First-principles data

- Cu₅ZnS₄Te₂ (P3m1): DFT-PBE cell parameter a 3.849 Å, lattice parameter c 19.69 Å
- zinc-blende Sn₀.₅Ge₀.₅, arsenic on the germanium site, doped with 25% arsenic: DFT-PBE cell parameter a 6.269 Å, mean distance between the dopant and its 4 nearest neighbours 2.752 Å, lattice volume change on a per-atom basis 3.111 %
- ScInN2 (I41/amd): DFT-PBEsol cell parameter a 4.584 Å, lattice parameter c 9.079 Å
- cadmium metaarsenate (P-31m): DFT-PBEsol cell parameter a 4.898 Å, lattice parameter c 4.889 Å, mass density 5.855 g/cm^3, average nearest-neighbor distance 1.910 Å, min. internuclear distance 1.860 Å [measured: a = 4.827, c = 4.866 Å (293 K, diffraction)]